formula	symmetry	system	theory	result	expt.
NiCO3	R-3c	+1% uniaxial strain along [11-20]	DFT (r2SCAN)	maximum site-projected spin moment 1.683 μB; ΔE vs. the undeformed cell 0.615 meV/atom; tension-positive uniaxial stress 2.386 GPa	NiCO3 (R-3c): ordered moment = 1.9 μB (for Ni, at 4.5 K, by neutron diffraction, on a powder)
SrCaV4O8	Imm2	-	PBE+U	maximum site-projected spin moment 1.900 μB	-
Mn4SSeTe2	R3m	-	DFT (PBE)	maximum site-projected spin moment 4.385 μB	-
KCoGeO4	Pna21	-	DFT (r2SCAN)	maximum site-projected spin moment 2.990 μB	-
CuMnSb	I$\bar{4}$m2, no. 119	+2% biaxial strain in the (100) plane	DFT (PBE)	maximum site-projected spin moment 3.953 μB; ΔE vs. the undeformed cell 5.982 meV/atom; mean biaxial stress (tension positive) 2.434 GPa	unstrained CuMnSb (F-43m): ordered moment = 3.8 μB (single crystal, for Mn, single-crystal neutron diffraction at low temperature)
BaMn$_{2}$Bi$_{2}$	I4/mmm, no. 139	+1.2% biaxial strain in the (100) plane	DFT (PBEsol)	maximum site-projected spin moment 3.724 μB; ΔE vs. the undeformed cell 1.603 meV/atom; mean biaxial stress (tension positive) 0.892 GPa	unstrained BaMn2Bi2 (ThCr2Si2-type, I4/mmm): ordered moment = 3.83 μB (single crystal, for Mn, 4 K, single-crystal neutron diffraction)
EuZrO2Cl2	P4mm	-	DFT (r2SCAN)	maximum site-projected spin moment 6.430 μB	-
ilmenite-type manganese metastannate	-	-	DFT (PBE)	maximum site-projected spin moment 4.051 μB	-
Rb2VO3F	Pnma	-	DFT (r2SCAN)	maximum site-projected spin moment 0.000 μB	-
CrF2	P21/c	+2.25% uniaxial strain along [100], other dimensions held	DFT (PBEsol)	maximum site-projected spin moment 3.459 μB; ΔE vs. the undeformed cell 0.775 meV/atom; tension-positive uniaxial stress 1.477 GPa	unstrained CrF2 (distorted rutile, P21/c): ordered moment = 4 μB (for Cr)
MnBiS$_{3}$	C2/m, no. 12	-	DFT (r2SCAN)	maximum site-projected spin moment 2.954 μB	-
RbCrNb$_{2}$O$_{7}$	Pmc2$_{1}$, no. 26	-	DFT (r2SCAN)	maximum site-projected spin moment 2.940 μB	-
NiSnSb	Pbca, no. 61	-	DFT (PBE)	maximum site-projected spin moment 0.000 μB	-
vanadium monosulfide	Cmcm, no. 63	on the lattice of VSe	PBE+D3(BJ)-ATM	maximum site-projected spin moment 2.127 μB	-
V10BC9	P3m1	-	DFT (PBE)	maximum site-projected spin moment 0.000 μB	-
CsFeTe2	C2/c	-	DFT (PBEsol)	maximum site-projected spin moment 3.009 μB	-